First-principles data

Formula	Symmetry	Case	Theory	Calculated band gap [eV]	experiment
Lu₂SiGeO₇	Cm	-	r²SCAN	4.88	-
MnGe	P6/mmm	(10-10) surface, 15.9 Å film	r2SCAN+rVV10	0.00	bulk MnGe (P213): band gap 0 eV (a metal, no gap)
MgZrTiO₅ (100)	C2/m	10.0 Å slab	HSE06	4.42	-
TiRuRhIn (110)	F4̄3m	8.8 Å slab	LDA	0.00	-
CaSn2Br6	C2/m	sheet, 1 layer	HSE06	3.45	-
K₄TlInCl₆	C2/m	-	r2SCAN+SOC	3.41	-
Ta₆Zn₇ (101̄1)	R3̄m	8.5 Å slab	HSE06	0.00	-
Ti₂Ta₄Nb (010)	P1̄	18.3 Å slab	HSE12s	0.00	-
Ta₃NbCr₃	P6̄m2	-	PBEsol	0.00	-
Pt₄AgCu₅	-	film, in (101) orientation,, approximately 8 Å in thickness, {501}-oriented in the parent tetragonal frame, nickel in place of the outermost copper	HSE06	0.00	-
YInI₆	C2	isolated sheet, 1-layer	HSE06+D3	2.77	-
Sc₄Co₅RhSn₄	Pm	-	PBEsol	0.00	-
Cd₃BeS₂Te₂	Pm	-	TASK	1.67	-
Ta₅Mn₄Fe (101)	P4/mmm	8.9 Å slab	HSE06	0.00	-
Mg₆Pt₅Ag	-	film, in (001) orientation,, approximately 14 Å in thickness, {101}-oriented with respect to the parent tetragonal axes	HSE06	0.00	-
NiTi	P21/m	(001) surface, 18.6 Å film	HSE12s	0.00	bulk NiTi (martensite, P21/m): band gap 0 eV (metallic, no gap)